cubic perovskite potassium nickel trifluoride, +1.5% (001) biaxial strain, out-of-plane dimension fixed / MACE-MPA-0 (machine-learned potential) (remark: not the ground state; without LO-TO splitting) / top zone-centre optical mode: 389 cm⁻¹ [expt.: unstrained KNiF3 (Pm-3m): highest zone-centre phonon = 447.5 cm⁻¹ (infrared reflectivity fit)]
ordered ZnS0.5Se0.5 in P-4m2, biaxial ε_∥ = +1.5%, (100) plane / PBEsol (remark: without LO-TO splitting) / top zone-centre optical mode: 278 cm⁻¹
NbP (niobium phosphide) in I4_1md, biaxial ε_∥ = -0.5%, (001) plane / PBEsol (remark: without LO-TO splitting) / top zone-centre optical mode: 392 cm⁻¹ [expt.: unstrained NbP (non-centrosymmetric body-centred tetragonal (NbAs type), I41md): highest zone-centre phonon = 389.2 cm⁻¹ (single crystal, 300 K, polarized micro-Raman)]
ordered NiIn0.5Al1.5 in Fmm2 / MACE-MPA-0 (machine-learned potential) (remark: without LO-TO splitting) / top zone-centre optical mode: 298 cm⁻¹
hexagonal Na3Sb in P63/mmc / PET-OMat-S (machine-learned potential) (remark: without LO-TO splitting) / top zone-centre optical mode: 190 cm⁻¹
WMoS4 in P-6m2 / optB88-vdW (remark: without LO-TO splitting) / top zone-centre optical mode: 452 cm⁻¹
CuAsO in Pnma / SevenNet-l3i5 (machine-learned potential) (remark: without LO-TO splitting) / top zone-centre optical mode: 579 cm⁻¹
B2 YRh in Pm-3m / LDA (remark: without LO-TO splitting) / top zone-centre optical mode: 148 cm⁻¹
GaSe (gallium selenide), two-dimensional crystal, +1% in-plane biaxial strain / r2SCAN (remark: without LO-TO splitting) / top zone-centre optical mode: 304 cm⁻¹
perovskite Ti3AlN, at 1.5 gigapascals / PET-MAD-S 1.6 (machine-learned potential) (remark: without LO-TO splitting) / top zone-centre optical mode: 668 cm⁻¹
H2FeO2, two-dimensional crystal, -1% in-plane biaxial strain / MACE-MPA-0 (machine-learned potential) (remark: without LO-TO splitting) / top zone-centre optical mode: 3795 cm⁻¹
Ti2TaCo6Al3 in Pmm2 / MACE-MPA-0 (machine-learned potential) (remark: without LO-TO splitting) / top zone-centre optical mode: 419 cm⁻¹
rock-salt yttrium nitride in Fm-3m / LDA (remark: without LO-TO splitting) / top zone-centre optical mode: 188 cm⁻¹
ordered ZrSi0.5Ge0.5 in Pmmm, in the Ti2SiGe lattice / PBEsol (remark: without LO-TO splitting) / top zone-centre optical mode: 427 cm⁻¹
Ti2SnGeO8 in Cmm2 / MACE-MPA-0 (machine-learned potential) (remark: without LO-TO splitting) / top zone-centre optical mode: 761 cm⁻¹
C40 molybdenum disilicide, biaxial ε_∥ = +3%, (0001) plane / r2SCAN (remark: without LO-TO splitting) / top zone-centre optical mode: 417 cm⁻¹ [expt.: unstrained MoSi2 (I4/mmm): highest zone-centre phonon = 440 cm⁻¹ (Raman scattering)]
CsCl-type rubidium bromide, uniaxially strained by +1.5% along [110] / PBEsol (remark: without LO-TO splitting) / top zone-centre optical mode: 80 cm⁻¹ [expt.: RbBr (Fm-3m): highest zone-centre phonon = 88 cm⁻¹ (film, far-infrared transmission)]
hcp zinc, uniaxially strained by +2% along [0001], zero transverse strain / PBEsol (remark: without LO-TO splitting) / top zone-centre optical mode: 141 cm⁻¹ [expt.: unstrained Zn (hcp, P63/mmc): highest zone-centre phonon = 4.57 THz (80 K, Γ3+ mode)]
CoNiSn in P3m1 / PET-OMat-S (machine-learned potential) (remark: without LO-TO splitting) / top zone-centre optical mode: 250 cm⁻¹
GeSSe, sheet, +1.5% biaxial strain in its plane / PBEsol (remark: without LO-TO splitting) / top zone-centre optical mode: 366 cm⁻¹
In2TeO in R-3m / SevenNet-0 (machine-learned potential) (remark: without LO-TO splitting) / top zone-centre optical mode: 143 cm⁻¹
KScO2 in R-3m, uniaxially strained by -3% along [1-100] / PET-MAD-S 1.6 (machine-learned potential) (remark: without LO-TO splitting) / top zone-centre optical mode: 529 cm⁻¹
OsSi (osmium monosilicide) in Pm-3m, +1.5% [110]/[001] shear strain / MACE-MPA-0 (machine-learned potential) (remark: without LO-TO splitting) / top zone-centre optical mode: 217 cm⁻¹
ordered Mg0.25Hg0.25Zn0.5Te in P-4m2 / PET-OMat-S (machine-learned potential) (remark: without LO-TO splitting) / top zone-centre optical mode: 270 cm⁻¹